Calculated properties

According to LAK, cubic gallium(III) phosphide has an average volume per atom of 21.0 Å^3/atom. Experimentally, it has a volume of 20.24 Å³/atom (diffraction).

At the WC level, TiHfSi (P6₃/mmc, No. 194) (remark: doubtful) shows a D(E) averaged from about 0.2 eV below to about 0.2 eV above E_F of 0.358 states/eV per atom.

At the DFT (LDA) level, Sc₂GaAlO₆ (P6̄m2, No. 187) (under an applied pressure of 12 GPa) shows an electron band mass of 0.62 m_0.

At the SevenNet-l3i5 (machine-learned potential) level, MgCdZn₂O₄ (P3m1, No. 156) (remark: without LO-TO splitting) shows a highest Γ-point phonon frequency of 560 cm⁻¹.

At the DFT-PBEsol level, BaSnCO (P3m1, No. 156) (under an applied pressure of 1 GPa) shows a (V − V_0)/V_0 of -1.359 %.

At the CHGNet 0.3.0 (machine-learned potential) level, dicobalt silicide (Co₂Si) (P6₃/mmc, No. 194) (under an applied pressure of 6 GPa) shows an average volume per atom of 10.5 Å^3/atom. In the lab, Co2Si (Pnma) at ambient pressure shows a volume of 10.89 Å³/atom (diffraction).

At the DFT-PBE level, zinc-blende aluminum arsenide (-4.5% biaxial strain parallel to (001)) shows a calculated VBM–CBM gap of 1.11 eV. Experiment gives unstrained AlAs (zincblende, F-43m) a band gap of 2.15 eV (298 K).

According to SevenNet-0 (machine-learned potential), Ca₂ScNbO₆ (P4/mmm, No. 123) has an average volume per atom of 13.3 Å^3/atom.

According to rev-vdW-DF2, PbBr2 (Cmce) (+1% biaxial strain in the (001) plane) (remark: without LO-TO splitting) has a highest Γ-point phonon frequency of 141 cm⁻¹.

According to rSCAN, a nanosheet of Re₂S₃Se has a D(E) averaged from about 0.2 eV below to about 0.2 eV above E_F of 0.284 states/eV per atom.

At the DFT (LDA) level, B2 iron monoaluminide (+1% [001] uniaxial strain) shows a magnetic moment of 0.33 Bohr magnetons per atom.

According to PBEsol+SOC, Ta₂Nb₂Si₃Ge (Pm, No. 6) (-1.5% biaxial strain parallel to (001)) has a D(E) averaged from about 0.2 eV below to about 0.2 eV above E_F of 0.365 states/eV per atom.